Calculated properties

Compound & Space group & System & Functional & Remark & Result & experiment \\
\hline
LiAlO₂ & P4₁2₁2 & - & HSE06@PBE & - & calculated bandgap energy 6.43 eV & - \\
Ta₂O₅ & Pmmn & (0 1 0) facet, 6.5 Å film & HSE06@PBE & - & calculated direct band gap 4.811 eV & bulk Ta2O5 (Amm2): band gap 4.0 eV (powder, diffuse reflectance) \\
TaNbSi & - & (11-20) film, about 8 Å thick & PBE & - & electron work function 4.18 eV & - \\
BiSbSe₂Te & - & I-on-Te substitution in a sheet, 14.3% I & PBEsol & - & electron work function 4.45 eV & - \\
zinc-blende GaN & F-43m & (1 1 0) facet, 4.8 Å film & MACE-MPA-0 (machine-learned potential) & - & surface energy σ 1.58 J/m2 & - \\
GdC2 & I4/mmm & (110) surface, 10.4 Å film & r2SCAN+rVV10 & not the ground state & net magnetic moment μ 2.34 μB per atom & - \\
InGaAlP₃ & Imm2 & - & HSE06@PBE & - & calculated direct band gap 2.115 eV & - \\
ordered Ge₀.₅Sn₀.₂₅Si₀.₂₅O₂ & Immm & - & MS2 & doubtful: it includes the strain energy of another functional's geometry & enthalpy of formation -2.02 eV atom⁻¹ & - \\
Bi₂Te₃ & R-3m & neutral Te monovacancy (6-fold site), under -2.25% of biaxial strain in the (0001) plane, 35-atom cell, Bi-rich & PBEsol+D3(BJ) & doubtful: it includes the strain energy of another functional's geometry & E_f 1.86 eV & - \\
PbGe & F-43m & - & AM05 & - & cell volume per atom 32.5 Å³ per atom & - \\
NbTe₄ & P4/mcc & - & SevenNet-0 (machine-learned potential) & - & enthalpy of formation -0.37 eV atom⁻¹ & - \\
2H-ZnSe & - & (10-10) facet, 3.5 Å film & HSE06@PBE & - & calculated bandgap energy 3.33 eV & bulk ZnSe (wurtzite, P63mc): band gap 2.8 eV (300 K, direct) \\
TiNbN₂ & I4₁/amd & (0 0 1) facet, 10.7 Å film & optB86b-vdW & - & electron work function 3.32 eV & - \\
CePt₂Si₂ & P4/nmm & (1 0 0) facet, 6.3 Å film & PBEsol & - & electron work function 4.16 eV & - \\
ordered Sc₀.₈In₀.₂N & Immm & neutral N self-interstitial, 30-atom cell, from the pure elements & PBEsol & doubtful: it includes the strain energy of another functional's geometry & E_f 2.69 eV & - \\
monoclinic HfO₂ & P2₁/c & (0 1 0) facet, 7.7 Å film & HSE06@PBE & - & E_vac − E_VBM 4.94 eV & - \\
1T-HfSe2 & P-3m1 & sheet, 1 layer & PBE+D3(BJ) & - & E_vac − E_VBM 5.48 eV & - \\
ordered Hf₀.₅Zr₀.₅SSe & P3m1 & N-on-S substitution (next to 3 Hf), under +1% of biaxial strain in the (0001) plane, 1 in 8 & PBE+D3(BJ) & - & cell parameter a 3.709 Å; unit-cell edge length c 11.58 Å; mean dopant–neighbour distance over the 3 closest atoms 2.069 Å; ΔV_atom/V_atom -1.507 % & - \\
α-NaFeO2-type KBiS₂ & - & neutral Bi on the S site, 28-atom cell & r2SCAN & - & calculated largest Eg near the Fermi energy 1.182 eV; calculated E_LUMO − E_HOMO 0.000 eV & undoped KBiS2 (R-3m): band gap 1.55 eV (powder, diffuse reflectance) \\
Y₂ScAlO₆ & R3 & neutral O monovacancy (next to 1 Al, 1 Sc and 2 Y), 40-atom cell, from the pure elements & PBEsol & - & E_f 6.62 eV & - \\
Ga₃PAs₂ & Imm2 & - & PBEsol & - & cell volume per atom 21.8 Å³ per atom & - \\
V₃Mn₃Ga₂N₂ & P-4m2 & - & PBE & - & density of states within about 0.4 eV of the Fermi energy 0.913 states/eV per atom; spin polarization near the Fermi level -11.24 %; maximum local spin moment 1.866 Bohr magnetons & - \\
ordered AlP₀.₅As₀.₅ & R3m & - & r2SCAN & doubtful: it includes the strain energy of another functional's geometry & enthalpy of formation -0.68 eV atom⁻¹ & - \\
ordered BiSbS₁.₅Te₁.₂₅Se₀.₂₅ & Pm & - & PBE+D3 & - & electron band mass 0.18 m_0 & - \\